Al3NiW2 (space group R-3m) was studied in HSE06 (remark: without LO-TO splitting), where its maximum zone-center phonon frequency (no LO-TO splitting) equals 600 cm-1.
CoTa2 (space group I4/mcm) ((001) biaxial strain, ε = -3%) was studied in EAM (force field) (remark: without LO-TO splitting), where its maximum zone-center phonon frequency (no LO-TO splitting) equals 287 cm-1.
SnZn2AuSr (space group I4mm) was studied in r²SCAN (remark: without LO-TO splitting), where its maximum zone-center phonon frequency (no LO-TO splitting) equals 167 cm-1.
Os3Nb (space group Pm-3m) was studied in MACE-MPA-0 (machine-learned potential) (remark: without LO-TO splitting), where its maximum zone-center phonon frequency (no LO-TO splitting) equals 147 cm-1.
Within PBEsol, GaIn2La3 (space group P-3m1) (uniaxially strained by -1.5% along [11-20]) (remark: without LO-TO splitting) is found to have a maximum zone-center phonon frequency (no LO-TO splitting) of 144 cm-1.
Ca4CsAs3 (space group P4/mmm) was studied in PET-OMAD-S (machine-learned potential) (remark: without LO-TO splitting), where its maximum zone-center phonon frequency (no LO-TO splitting) equals 238 cm-1.
Within r²SCAN+D3(BJ), 2H-tantalum diselenide (space group P6_3/mmc) (+1.12% [1-100]/[0001] shear strain) (remark: without LO-TO splitting) is found to have a maximum zone-center phonon frequency (no LO-TO splitting) of 267 cm-1.
Within PBEsol, Ti2CuCo (space group Imm2) (fixed CoCuAl2 cell) (remark: without LO-TO splitting) is found to have a maximum zone-center phonon frequency (no LO-TO splitting) of 350 cm-1.
Within PET-OMat-S (machine-learned potential), MgCd3S4 (space group P-43m) (-0.8% biaxial strain in the (001) plane) (remark: without LO-TO splitting) is found to have a maximum zone-center phonon frequency (no LO-TO splitting) of 320 cm-1.
V3Mo5 (space group P4/mmm) was studied in PBEsol (remark: without LO-TO splitting), where its maximum zone-center phonon frequency (no LO-TO splitting) equals 309 cm-1.
wurtzite GaN (space group P63mc) (+2.25% shear strain between [1-100] and [11-20]) was studied in PBEsol+D4 (remark: without LO-TO splitting), where its maximum zone-center phonon frequency (no LO-TO splitting) equals 693 cm-1. Experiment gives unstrained GaN (P63mc) a highest zone-centre phonon of 692 cm⁻¹ (300 K, inelastic x-ray scattering).
Within PBEsol, InSbSe2 (space group R-3m) (remark: without LO-TO splitting) is found to have a maximum zone-center phonon frequency (no LO-TO splitting) of 142 cm-1.